DFT results

r²SCAN+rVV10 run on Sr4OsO6Cl in P4/mmm, no. 123 finished: density = 5.07 g/cm³, cohesive energy = 5.31 eV/atom
r2SCAN run on FeBe2Al2 in C2/m, no. 12 finished: net magnetic moment = 0.00 μB per atom
r2SCAN run on NaCeO2 in I41/amd finished: largest atomic moment = 0.92 μB, magnetisation = 0.00 T, lead of parallel spins over the best other order = -1 meV per magnetic atom [experimental value: ordered moment 0.57 μB (for Ce, 1.5 K, neutron powder diffraction)]
r²SCAN+rVV10 run on Cs2CdCrCl6 in I4/mmm, no. 139 finished: formation energy = -1.87 eV per atom
HSE06 run on NaLa(CO3)2 in Pmc2_1, no. 26 finished: calculated least direct gap = 6.69 eV, density = 3.88 g/cm³, energy above competing phases = -18 meV/atom
r²SCAN+rVV10 run on K4CdAs2 in R-3m, no. 166 finished: formation energy = -0.53 eV per atom
HSE06 run on ScTaO4 in I-4m2 finished: formation energy = -3.33 eV per atom
r²SCAN+D4 run on C3H3S2Br in P21/m finished: formation energy = 0.01 eV per atom
r²SCAN+U run on Tl2CuCrBr6 in Fm-3m, no. 225 finished: net magnetic moment = 0.00 μB per atom
r2SCAN run on α-lithium nitridovanadate finished: volume = 9.1 Å³ per atom [experimental value: volume 9.29 Å³/atom (diffraction)]
r2SCAN run on MgAl2C2 in P63/mmc finished: density = 2.77 g/cm³, energy above competing phases = 344 meV/atom, cohesive energy = 4.67 eV/atom
DD-RSH-CAM with spin-orbit coupling run on Mg3PoS2 in Cmc2_1, no. 36 finished: calculated band gap = 3.10 eV
r2SCAN run on MnPtO4 in I4_1md, no. 109 finished: formation energy = -1.30 eV per atom
r²SCAN+U run on KBaFeO3 in Cmce, no. 64 finished: calculated band gap = 3.37 eV
HSE06 run on Na2Sr2NCl3 in R-3m, no. 166 finished: calculated band gap = 2.82 eV
r²SCAN+U run on LaCrSbO6 in P2/c (remark: the magnetic order is undecided) finished: net magnetic moment = 0.22 μB per atom
r²SCAN+rVV10 run on Gd(OH)3·H2O in P2_1, no. 4 finished: density = 4.66 g/cm³, cohesive energy = 4.52 eV/atom
PBE run on CeW2B6 in Immm, no. 71 finished: density = 10.03 g/cm³, energy above competing phases = 6 meV/atom, cohesive energy = 7.02 eV/atom, states at Fermi level = 0.26 per eV per atom
r²SCAN+rVV10 run on Ba2AsF in R-3m, no. 166 finished: density = 5.26 g/cm³, energy above competing phases = 134 meV/atom, cohesive energy = 4.39 eV/atom
r²SCAN+U run on LiCuVF7 in C2 finished: energy above competing phases = 17 meV/atom
PBE run on RbBiF6 in R-3 finished: formation energy = -2.21 eV per atom
r²SCAN+U run on Sr2CoMnO5 in Ima2 finished: net magnetic moment = 0.00 μB per atom
HSE06 run on CaSn2Cl6 in Amm2, no. 38 finished: calculated band gap = 3.76 eV
r2SCAN run on RaSr2Cl6 in Immm, no. 71 finished: electronic permittivity by r2SCAN = 2.78